Calculated properties

1. 6H-PbI2 (space group P3m1): r2SCAN+rVV10 a 4.560 angstrom, unit cell dimension c 21.19 angstrom, mass per unit volume 6.019 g/cm^3, avg. NN distance rNN 3.236 angstrom; vs measured: a = 4.557 Å (10-layer polytype, X-ray diffraction); PbI2 (hexagonal, layered, P-3m1): density 6.2 g/cm³
2. Ga3BP4 (space group R3m), +1% uniaxial strain along [0001]: DFT (PBEsol) lowest zone-center optical phonon frequency (negative if imaginary) 68.97 cm⁻¹
3. ScPdGa (space group P-6m2): BEEF-vdW formation energy from the elements -0.77 eV per atom
4. Cd5S4Te (space group I-4): PET-OMat-S+D3(BJ) (machine-learned potential) formation energy from the elements -0.61 eV per atom
5. WHfNbO6 (space group P1), on the lattice of WHfTiO6: HSE06 hybrid DFT electronic DOS in a window of about ±0.2 eV centered on the Fermi energy 0.218 states/eV per atom
6. CsNa2Sb (space group Fm-3m): AM05 formation energy from the elements -0.34 eV per atom
7. Mg2RhAl3 (space group R-3m): vdW-DF3-opt2 formation energy from the elements -0.41 eV per atom
8. CrCoNi3 (space group Cm): HSE12s electronic DOS in a window of about ±0.4 eV centered on the Fermi energy 0.335 states/eV per atom, degree of spin polarisation around EF -16.95 %, maximum spin magnetic moment on a single atom 3.978 μ_B
9. cinnabar-type HgTe, +3.6% shear strain between [11-20] and [0001]: DFT (PBEsol) (remark: without LO-TO splitting) highest phonon wavenumber at q = 0 (without LO–TO splitting) 168 cm⁻¹; vs measured: HgTe (zinc blende, F-43m): highest zone-centre phonon 116 cm⁻¹ (film, 1.5 K, resonant Raman scattering)
10. V2Cu3 (space group I4/mmm): DFT (PBEsol) formation energy from the elements 0.09 eV per atom
11. Li3GaP2O8 (space group C2/m): DFT (PBEsol) hole effective mass (harmonic mean over directions) 1.869 m_0, Hill shear modulus 55.87 GPa, polycrystalline Young's modulus (Hill) 141.7 GPa, polycrystalline Poisson's ratio ν (Hill average) 0.268, longitudinal wave speed cL in a polycrystal 7.080 km s⁻¹
12. ScHfP2 (space group I4_1/amd): DFT (PBEsol) elastic stiffness c33 307.9 GPa, elastic stiffness c44 54.35 GPa, polycrystalline Poisson's ratio ν (Hill average) 0.241, longitudinal wave speed cL in a polycrystal 5.946 km s⁻¹, vt (polycrystal) 3.472 km s⁻¹, elastic-constant Debye temperature TD 440.5 K
13. TaNbWRu (space group P4mm): HSE06 hybrid DFT K0 266 GPa
14. Al5P4As (space group R3m): PET-OMat-S (machine-learned potential) lowest zone-center optical phonon frequency (negative if imaginary) 61.52 cm⁻¹, lattice thermal conductivity (κxx + κyy + κzz)/3 at 300 K 46.85 W/m-K, κL (⊥ c, 300 K) 56.83 W/m-K, c-axis κ_lat at 300 K 26.90 W/m-K, Tr(κL)/3 at 300 K with zero isotopic mass variance 46.85 W/m-K
15. BaS2 (space group I4/mmm): HSE06@PBE computed band-gap energy 2.16 eV; vs measured: BaS2 (C2/c): band gap 2.72 eV (nanostructure, diffuse reflectance)
16. KLaBaF6 (space group P3): r2SCAN meta-GGA (remark: doubtful) elastic-constant Debye temperature TD 315.9 K
17. MgZn2O3 (space group Immm): DFT (PBEsol) volume per atom 10.5 Å^3/atom
18. Mg4SnS3Se2 (space group Imm2): HISS computed band-gap energy 1.53 eV
19. BaRuP (space group P4/nmm): mBEEF volume per atom 27.3 Å^3/atom
20. CsRb2ScP2O8 (space group P-3m1): DFT (PBEsol) volume per atom 15.3 Å^3/atom
21. RbCdSbF6 (space group P312): r2SCAN meta-GGA lowest zone-center optical phonon frequency (negative if imaginary) -112.6 cm⁻¹, ε∞ (isotropic average) 2.297, static refractive index n(0) averaged over directions 1.516, birefringence n∥ − n⊥ relative to the optic axis -0.124
22. AlBNP (space group Pmm2), -1.2% uniaxial strain along [001]: DFT-LDA volume per atom 10.8 Å^3/atom
23. CaHfO3 (space group Imma): HSE06+BSE n at 589 nm including e–h interaction 2.115
24. Hf3V2CN4 (space group P3m1): DFT (PBEsol) formation energy from the elements -1.06 eV per atom
25. Mg2HgZnTe4 (space group Pmm2), -0.8% biaxial strain in the (100) plane: r2SCAN meta-GGA volume per atom 32.5 Å^3/atom
26. GdCuO2 (space group P6_3/mmc), -3% biaxial strain in the (0001) plane, other dimensions held: HSE06 hybrid DFT magnetic moment 1.75 μB/atom
27. TiNb5 (space group C2/m): DFT (PBEsol) (remark: without LO-TO splitting) highest phonon wavenumber at q = 0 (without LO–TO splitting) 211 cm⁻¹
28. CsCl2 (space group I4/mmm): DFT (PBEsol) volume per atom 37.6 Å^3/atom
29. Pt5GaP (space group P4/mmm): PET-OMat-S (machine-learned potential) formation energy from the elements -0.46 eV per atom
30. SrCaMgAs2 (space group Cmc2_1): HISS electron effective mass 0.33 m_0
31. Ba6Te2S3Se (space group C2): r2SCAN meta-GGA volume per atom 37.3 Å^3/atom
32. SrPdRuGe2 (space group I-4m2): DFT (PBEsol) K0 95 GPa